Calculated properties

We ran SG4 on CsKSe (P4$_{2}$/mmc, no. 131) and found that its V/N is 43.5 A^3/atom.
When zincblende zinc telluride (-1.6% strain applied along the [111] axis) is calculated with DFT-LDA, the V/N is 27.5 A^3/atom. In the lab, unstrained ZnTe (F-43m) shows a volume of 28.08 Å³/atom (diffraction).